Computed values

rhombohedral ordered AlAs0.5Sb0.5 [No. 160], (11-20) facet, 6.3 Å film by PBEsol => work function 5.1 eV
cubic Tl2WCl6 (thallium tungsten chloride) [No. 225], (110) facet, 14.2 Å film by PBEsol => work function 4.6 eV
hexagonal TaP (tantalum phosphide) [No. 187], (11-20) facet, 9.9 Å film by RPBE => work function 4.0 eV
rhombohedral graphite (C) [R-3m], sheet, 3 layers by rev-vdW-DF2 (remark: doubtful) => work function 4.5 eV [experiment: C (graphene, P63/mmc): work function 4.6 eV (monolayer)]
HfRu intermetallic, thin (110)-oriented layer, about 9 Å thick, with Zr for the outermost Hf by PBE+SOC => work function 3.8 eV
tetragonal InBi intermetallic [No. 129], (100) facet, 9.8 Å film by PBEsol => work function 4.0 eV
tetragonal Pb4SnSe5 (lead tin selenide) [No. 139], (100) facet, 6.6 Å film by r2SCAN => work function 4.0 eV
orthorhombic ordered Hf0.5Ti0.5Ge [No. 38], (010) facet, 3.8 Å film by PBE => work function 4.1 eV